DFT results

sX-LDA predicts that the KGeF3(1 0 0) surface (space group P21/m, No. 11) (13.5 Å thick) has a computed Eg (direct) of 4.447 eV.
GW (G₀W₀@PBEsol) gives the (0001) surface of hexagonal LaH3O3 (space group P63/m) (5.7 Å film) (remark: doubtful) a computed Eg (direct) of 6.662 eV.
r2SCAN+rVV10 gives the (1 0 0) surface of barium calcium zinc phosphide BaCaZnP2 (space group Cmc21, No. 36) (4.2 Å thick) a computed Eg (direct) of 1.173 eV.
hybrid DFT (HSE06) predicts that the (11-20) surface of NaRhS2 (space group P-3m1) (7.2 Å film) has a computed Eg (direct) of 1.415 eV.
HSE12s gives the (0 1 0) surface of calcium zinc arsenide CaZnAs (space group C2/m, No. 12) (4.2 Å thick) a computed Eg (direct) of 1.073 eV.
hybrid DFT (HSE06) predicts that RuAsTe (space group P21/c, No. 14) has a computed Eg (direct) of 1.850 eV.
hybrid DFT (HSE06) gives BaAs2P (space group C2/m, No. 12) a computed Eg (direct) of 1.472 eV and an orientationally averaged effective hole mass (harmonic average) of 0.555 m_e.
MS0 gives MgBiO3 (space group R-3) a computed Eg (direct) of 1.559 eV.
HISS+SOC predicts that the hafnium zirconium titanium selenide Hf2ZrTiSe8 (space group P2/m, No. 10) has a computed Eg (direct) of 1.002 eV.
hybrid DFT (HSE06) gives the RaPo3(1 0 0) surface (space group P4/mbm, No. 127) (16.5 Å thick) a computed Eg (direct) of 1.295 eV.
HISS gives 2H-YCuO2 (space group P63/mmc, No. 194) a computed Eg (direct) of 4.665 eV.
r2SCAN+D3(BJ) gives the calcium cadmium oxide Ca2CdO3 (space group Immm, No. 71) a computed Eg (direct) of 3.292 eV.
MS0 predicts that the MgHg2SeTe2(0 1 0) surface (space group Cm, No. 8) (9.0 Å thick) has a computed Eg (direct) of 1.374 eV.
DFT (r2SCAN) predicts that the (010) surface of MgBe2S3 (space group Cc) (10.9 Å film) has a computed Eg (direct) of 3.912 eV.
vdW-DF3-opt1 predicts that a free-standing 2D crystal of VSe2H (space group R3m, No. 160) (3-layer) has a computed Eg (direct) of 1.690 eV.
SCAN predicts that CsHgBrI2 (space group P21/m, No. 11) has a computed Eg (direct) of 2.334 eV.
HSEsol predicts that CdGe2O5 (space group P-1, No. 2) has a computed Eg (direct) of 3.654 eV.
DFT-LDA gives the (11-20) surface of lithium sulphide (Li2S) (space group P63/mmc, No. 194) (3.9 Å thick) a computed Eg (direct) of 2.922 eV.
HSE06@PBE predicts that a free-standing 2D crystal of 4H-lead(II) iodide (3-layer) has a computed Eg (direct) of 3.013 eV. In the lab, PbI2 (P63mc) shows an optical gap of 2.58 eV (nanostructure, 3 layers, 3 nm, 4 K, exciton photoluminescence peak wavelength).
r2SCAN+D3(BJ)-ATM gives the (0 1 0) surface of silver indium telluride (AgInTe2) (space group Pna21, No. 33) (9.1 Å thick) a computed Eg (direct) of 1.568 eV. Measurements on bulk AgInTe2 (I-42d) find a smallest direct gap of 1.12 eV (300 K, absorption).
HISS gives the (010) surface of CaZrO3 (space group Cmcm) (10.3 Å film) a computed Eg (direct) of 3.338 eV.
HSE03 predicts that the (100) surface of SnGeO4 (space group Pmmm) (7.6 Å film) has a computed Eg (direct) of 1.832 eV.
HSEsol predicts that the (1 0 0) surface of tin platinum oxide SnPtO4 (space group Cmmm, No. 65) (13.1 Å thick) has a computed Eg (direct) of 1.285 eV.
DFT-LDA predicts that the (110) surface of Cd2OSe (space group Cmc21) (7.2 Å film) (remark: doubtful: the cells may differ in a second way, such as a distortion that only some of them made, so their differences needn't come from the stated change) has a computed Eg (direct) of 1.195 eV.